Simulation summary

CaYO4 (Cm) / DFT (r2SCAN) / a-axis lattice constant: 6.659 angstrom / lattice constant b: 3.779 angstrom / unit-cell parameter c: 6.467 angstrom / angle β between the conventional lattice vectors a and c: 96.82 °
Sr2MgPt4Ga3 (P-4m2, tetragonal) / DFT (r2SCAN) / a-axis lattice constant: 4.234 angstrom / unit-cell parameter c: 11.07 angstrom
β1-AlCu3, Bi atom occupying an Al lattice site, 6.25% Bi substitution / DFT (r2SCAN) / a-axis lattice constant: 5.818 angstrom / average distance from the dopant site to its 8 nearest neighbors: 2.656 angstrom / relative change in mean atomic volume: 1.845 %
LN-type ZnSnO3, W(Zn), 1 out of 8 / DFT (r2SCAN) / a-axis lattice constant: 5.318 angstrom / unit-cell parameter c: 14.10 angstrom / average distance from the dopant site to its 3 nearest neighbors: 2.084 angstrom / relative change in mean atomic volume: 2.431 %
CdCN2 (R-3m), Ge substituting for N, 6.25% Ge / DFT (r2SCAN) / a-axis lattice constant: 3.630 angstrom / unit-cell parameter c: 14.79 angstrom / mean dopant–nearest-neighbour distance: 1.816 angstrom / relative change in mean atomic volume: 6.468 %
Sr5Bi3O (Fmmm), Sn substituting for Bi (9-fold site), 1 in 12 / DFT-PBEsol (remark: doubtful: the cells may differ in a second way, such as a distortion that only some of them made, so their differences needn't come from the stated change) / a-axis lattice constant: 12.63 angstrom / lattice constant b: 12.03 angstrom / unit-cell parameter c: 15.33 angstrom / average distance from the dopant site to its 9 nearest neighbors: 3.397 angstrom / relative change in mean atomic volume: -0.260 %
Ti2Mo3Si3 (C2/c, monoclinic), Hf(Ti), 1 out of 8 / DFT (r2SCAN) / a-axis lattice constant: 10.94 angstrom / lattice constant b: 9.699 angstrom / unit-cell parameter c: 4.952 angstrom / average distance from the dopant site to its 15 nearest neighbors: 2.927 angstrom / relative change in mean atomic volume: 1.019 %
ordered PbSe0.75Te0.25 (C2/m, monoclinic) / hybrid DFT (HSE06) / a-axis lattice constant: 4.426 angstrom / lattice constant b: 7.671 angstrom / unit-cell parameter c: 14.67 angstrom
ordered Sn0.375Si0.625 (P3m1, trigonal) / DFT (r2SCAN) / a-axis lattice constant: 4.095 angstrom / unit-cell parameter c: 13.80 angstrom
In2AlAs2Sb (I-4m2), Se substituting for As, 1 in 10 / DFT (r2SCAN) / a-axis lattice constant: 4.339 angstrom / unit-cell parameter c: 18.39 angstrom / average distance from the dopant site to its 4 nearest neighbors: 2.700 angstrom / relative change in mean atomic volume: 1.482 %
Pb2OF2 (P42/nmc) / hybrid DFT (HSE06) / a-axis lattice constant: 8.294 angstrom / unit-cell parameter c: 5.772 angstrom / density: 7.836 g/cm3 / mean nearest-neighbor separation: 2.347 angstrom / shortest interatomic distance d_min: 2.224 angstrom [measured: a = 8.155, c = 5.722 Å (diffraction), density = 8.16 g/cm³ (single crystal, measured density)]
Sr2CaTaO6 (P2_1/c, monoclinic), La(Ca), 1 out of 4 / DFT (r2SCAN) / a-axis lattice constant: 5.832 angstrom / lattice constant b: 5.998 angstrom / unit-cell parameter c: 10.13 angstrom / average distance from the dopant site to its 6 nearest neighbors: 2.361 angstrom / relative change in mean atomic volume: 1.219 %